DFT results

At the GGA-PBEsol level, monoclinic Cd3In2GeO8 (No. 8) (remark: doubtful: the gap is so narrow that the bands may be inverted) shows a hole mass (harmonic mean over directions) of 3.949 m_e.

According to GGA-PBE, rhombohedral ZrSn3S8 (zirconium tin sulfide) (No. 166) (uniaxially strained by +0.8% along [0001]) has a volume of 24.6 Å³ per atom.

According to GGA-PBEsol, monoclinic Sn3TeSSe4 (No. 8) (cell parameters taken from Pt3TeSSe4) has a mean distance to the nearest neighbour of 2.612 Å and a mean distance from the Sn site to its 6 nearest neighbours of 2.667 Å.

At the revPBE+D3(BJ)-ATM level, layered hexagonal ScN (uniaxially strained by -1% along [0001]) shows a volume of 13.1 Å³ per atom. In experiments on unstrained ScN (Fm-3m), the volume is 10.94 Å³/atom (diffraction).

At the GGA-PBE level, a 2D sheet of SnSe2 (tin selenide) (cell parameters taken from WSe2) shows a work function of 4.21 eV.

At the MACE-MPA-0 (machine-learned potential) level, tetragonal NaP (sodium phosphide) (No. 123) (remark: without LO-TO splitting) shows a highest zone-center phonon frequency of 198 cm⁻¹.

At the rev-vdW-DF2 level, H2S (P42nm) shows a mean electron effective mass of 0.36 electron masses.

At the PET-MAD-S 1.6 (machine-learned potential) level, cubic CsLiCrO4 (cesium lithium chromium oxide) (No. 216) (under biaxial strain of -1.5% in the (111) plane) shows a lowest optical phonon at the zone centre (negative if imaginary) of -59.89 cm⁻¹.

At the MACE-MPA-0 (machine-learned potential) level, trigonal CdZn5O6 (cadmium zinc oxide) (No. 156) (under biaxial strain of -1% in the (0001) plane) shows an energy relative to the unstrained cell of 1.497 meV/atom and a mean in-plane stress, positive in tension of -1.854 GPa.

At the Stillinger-Weber (force field) level, Zn6S2Se3Te (Cm) (-3.6% uniaxial strain along [010], other dimensions held) shows an energy relative to the unstrained cell of 13.36 meV/atom and a uniaxial stress, positive in tension of -5.463 GPa.

At the GGA-PBE level, a 2D sheet of NbWS4 (niobium tungsten sulfide) (strained +1.5% along both in-plane axes) shows a density of states within about 0.2 eV of the Fermi level of 0.426 states/eV per atom, an energy relative to the unstrained cell of 6.462 meV/atom and a mean in-plane stress, positive in tension of 2.193 N/m.

According to GGA-PBE, monoclinic Ni-Zn-Al compound NiZnAl2 (No. 11) (under biaxial strain of -2% in the (010) plane) has a volume of 14.2 Å³ per atom.

At the GGA-PBEsol level, monoclinic GaAl5As6 (gallium aluminum arsenide) (No. 8) shows a density of 3.954 g/cm³, a mean distance to the nearest neighbour of 2.458 Å, a lattice constant a of 17.47 Å, a lattice constant b of 4.019 Å, a lattice constant c of 8.039 Å and a β of the conventional cell of 103.3 °.

According to GGA-PBE, half-Heusler MnPtSn (No. 216) has a volume of 20.0 Å³ per atom. Experiment gives it a volume of 20.48 Å³/atom (diffraction).

According to GLLB-SC, tetragonal ordered Hf0.5Zr0.5NF (No. 115) (remark: doubtful) has a hole mass (harmonic mean over directions) of 1.524 m_e.

According to PBE+D3, cubic SbO2 (No. 225) has a volume of 12.2 Å³ per atom. When SbO2 (Pna21) is measured, the volume is 12.81 Å³/atom (diffraction).

According to GGA-PBEsol, triclinic ordered ZnS0.5Se0.25Te0.25 (No. 1) (ordering with P1 symmetry, 58% of pairs unlike) (remark: doubtful: it includes the strain energy of another functional's geometry) has an energy relative to the Cm order of 6.287 meV/atom.

According to GGA-PBEsol, TaMo2CN2 (Cm) (-0.8% biaxial strain in the (100) plane) has a lattice constant a of 7.615 Å, a lattice constant b of 2.875 Å, a lattice constant c of 5.693 Å, a density of 11.26 g/cm³, a mean distance to the nearest neighbour of 2.156 Å and a shortest distance from C to its first shell of neighbours of 2.163 Å.

According to LDA, monoclinic ordered Ga0.5Al0.5As0.5Sb0.5 (No. 12) (remark: doubtful: it includes the strain energy of another functional's geometry) has a formation energy of -0.01 eV per atom.

At the GGA-PBE level, orthorhombic ordered Ba0.8Ca0.2ZrO3 (No. 65) (uniaxially strained by +2% along [001]) shows a longest distance from Ba to its first shell of neighbours of 3.094 Å and a mean transverse strain of -0.404 %.

According to PET-OMat-S (machine-learned potential), orthorhombic Hf-Zr-V compound Hf2ZrV (No. 44) (under biaxial strain of +1% in the (001) plane) has a volume of 20.7 Å³ per atom.

At the revPBE level, tetragonal Ag2YInTe4 (silver yttrium indium telluride) (No. 82) shows a formation energy of -0.55 eV per atom.

At the PBE0 level, trigonal SnGe2S3 (No. 156) (remark: doubtful: the step to a band edge, which was taken from another method's bands, may not hold here) shows a calculated smallest direct gap of 0.516 eV.

According to r²SCAN, tetragonal SrPbZr2O6 (strontium lead zirconium oxide) (No. 123) has a formation energy of -3.10 eV per atom.